DFT results

At the the study of adsorption in HSE06 (starting from r2SCAN's structures) level, monoclinic gallia(100) surface (slab: large) shows an energy of adsorption of NH₃ from the Heyd–Scuseria–Ernzerhof (HSE06) functional of -0.67 eV.

At the r²SCAN level, CoAlSi(001) surface in P2₁/m, #11 (no spin) shows a WF of 3.9 eV.

At the r²SCAN level, Mg₇NiIn₈F₄₀ in P1̄, #2 shows a cell volume per atom of 13 Å3/atom.

At the an estimate of Ce³⁺'s light (PBEsol ΔSCF and a learned potential's force constants) level, SrAl₂SiO₃N₂ in P2₁2₁2₁, #19 shows a Ce(III) luminescence Stokes shift (est.) of 0.49 eV and an estimated PL linewidth of each Ce(III) doublet component at T = 300 K of 285 meV.

At the r²SCAN level, Cu₃Ta₇O₁₉ in P6₃/m, #176 shows a computed electronic band gap of 1.4 eV.

At the r2SCAN+rVV10 level, Rb₂Zn₅As₄ in Cmcm, #63 shows an elongation of the Wulff shape of 1.03, a flatness of the equilibrium crystal habit of 1.11, a mean specific surface energy of the Wulff polyhedron of 0.59 J/m2, an energy of formation of a 5 nm nanocrystal of -0.340 eV/atom and a sphericity (Wulff construction) of 0.95.

At the r²SCAN level, NdFe₅Ga₇ in Imm2, #44 shows a ρ_calc of 7.79 g cm⁻³, an energy relative to competing phases of 25 meV/atom and a DOS at the Fermi level of 0.45 per eV per atom.

According to r²SCAN, Cd₂SeS in P4̄m2, #115 has an optical dielectric constant calculated with r2SCAN of 6.01.

At the r2SCANh level, InGa₇Nb₈O₃₂ in Cm, #8 shows a cell volume per atom of 13 Å3/atom.

According to r²SCAN, Al₈GeO₁₄ in Pmc2₁, #26 has an elastic shear modulus of 74 GPa and an elastic modulus of 188 GPa.

At the r²SCAN level, Zn₂SnSiN₄ in Pc, #7 (elements: metals) shows a minimum swap energy ΔE_swap over pairs of unlike atoms of 0.90 eV.

According to HSE, SbTe₂ in C2/m, #12 has a computed Eg (direct) of 0.46 eV and a computed Eg (with SOC) of 0.38 eV.